(0001)-oriented Cd₄CaO₅ surface (space group P-6m2, no. 187) | r2SCAN+rVV10 | semilocal EA: 4.76 eV | VBM depth below vacuum (semi-local functional): 5.12 eV
(10-14)-oriented TbKS₂ surface (space group R-3m, no. 166) | r2SCAN+rVV10 (remark: 4f levels left out) | semilocal EA: 2.52 eV | VBM depth below vacuum (semi-local functional): 5.11 eV
(001)-oriented MgCu₂GeTe₃S surface (space group Cm, no. 8) | r2SCAN+rVV10 | semilocal EA: 4.14 eV | VBM depth below vacuum (semi-local functional): 4.78 eV
(001)-oriented YSBr surface (space group Pmmn, no. 59) | r2SCAN+rVV10 | semilocal EA: 4.02 eV | VBM depth below vacuum (semi-local functional): 7.23 eV
RaNbO2N (space group P4/mmm), (201) surface | r2SCAN+rVV10 (remark: about 0.8 eV more on a face of like energy) | semilocal EA: 3.71 eV | VBM depth below vacuum (semi-local functional): 3.96 eV
PtPS (space group Pbcn), (100) surface | r2SCAN+rVV10 | semilocal EA: 4.02 eV | VBM depth below vacuum (semi-local functional): 5.73 eV
(0001)-oriented Bi₂Pb₃Se₆ surface (space group R-3m, no. 166) | r2SCAN+rVV10 | semilocal EA: 5.01 eV | VBM depth below vacuum (semi-local functional): 5.63 eV
(101)-oriented In₂Ca₃O₆ surface (space group I4/mmm, no. 139) | DFT (r2SCAN) (remark: the crystal distorts in a learned potential) | semilocal EA: 2.93 eV | VBM depth below vacuum (semi-local functional): 4.50 eV
(010)-oriented KH₂PO₄ surface (space group P-1, no. 2) | r2SCAN+rVV10 | semilocal EA: 1.13 eV | VBM depth below vacuum (semi-local functional): 7.15 eV
(110)-oriented BeCd₃Se₄ surface (space group P-43m, no. 215) | r2SCAN+rVV10 | semilocal EA: 4.35 eV | VBM depth below vacuum (semi-local functional): 6.07 eV
Cs2PdBi2 (space group Cmcm), (010) surface | r2SCAN+rVV10 (remark: about 0.3 eV more on a face of like energy) | semilocal EA: 1.76 eV | VBM depth below vacuum (semi-local functional): 2.55 eV
GeSe (space group Cmcm), (010) surface | r2SCAN+rVV10 (remark: the crystal distorts in a learned potential) | semilocal EA: 3.98 eV | VBM depth below vacuum (semi-local functional): 4.46 eV; vs experimental value: GeSe (Pnma): electron affinity 4.27 eV (ionisation energy less the band gap); GeSe (orthorhombic (GeS-type, Pnma)): ionisation energy 5.47 eV (photoemission)